At the G0W0@r2SCAN level, calcium imide [Pnma, No. 62] shows a min. E_g^dir (G0W0, r2SCAN start) of 4.08 eV and a G₀W₀/r²SCAN gap difference E_g(direct) − E_g(fundamental) of 0.00 eV.
According to G0W0@r2SCAN, BaCd2P2 [P-3m1, No. 164] (start: r²SCAN) has a min. E_g^dir (G0W0, r2SCAN start) of 1.54 eV and a G₀W₀/r²SCAN gap difference E_g(direct) − E_g(fundamental) of 0.00 eV. In the lab, it shows a band gap of 1.46 eV (powder, photoluminescence).